compound, space group, functional, bulk modulus [GPa], measured
diamond-cubic Ge, No. 227, DFT-LDA, 74, bulk modulus = 77 GPa (diamond cubic)
LaYGeI2, No. 160, MACE-MPA-0+D3(BJ) (machine-learned potential), 33, -
TaVC, No. 156, DFT (PBEsol), 248, -
L12-ordered CuPt3, -, DFT (PBEsol), 261, -
InGaSSe, No. 160, PBE+D3, 29, -
La8O4SeS7, No. 1, MACE-MPA-0 (machine-learned potential), 72, -
normal spinel Mg2SnO4, -, DFT (PBE), 136, -
HfWN2O2, No. 7, DFT (PBEsol), 238, -
ordered Zr0.2Ti0.8N, No. 12, PET-MAD-S 1.6 (machine-learned potential), 240, -
Hg4TeSe3, P-43m, DFT (PBE), 40, -
Th2Zn, I4/mcm, PET-MAD-S 1.6 (machine-learned potential), 66, -
ordered InP0.5As0.5, No. 166, PET-OMat-S (machine-learned potential), 60, -
Cd2ZnHgTe4, No. 8, Stillinger-Weber (force field), 45, -
Ta3Nb3P2N4, No. 1, PET-OMat-S (machine-learned potential), 246, -
Sn2GeSeTe2, No. 156, PET-OMAD-S (machine-learned potential), 38, -
GaSc2InO6, No. 146, MACE-MPA-0 (machine-learned potential), 166, -
FeTi2S2Se2, No. 12, PET-OMat-S (machine-learned potential), 87, -
alpha-LiAlO2, No. 166, MACE-MPA-0 (machine-learned potential), 158, -
ordered Ba0.25Sr0.75, No. 225, revPBE, 19, -
rock-salt PbTe, Fm-3m, DFT (PBE), 39, bulk modulus = 39.8 GPa
WMoGeSi3, No. 38, PET-MAD-S 1.6 (machine-learned potential), 191, -
thortveitite (Sc2Si2O7), -, DFT (PBE), 158, -
Ga6AsP4N, No. 1, PET-MAD-S 1.6 (machine-learned potential), 87, -
Al2PAs, Pmn21, DFT (PBEsol), 79, -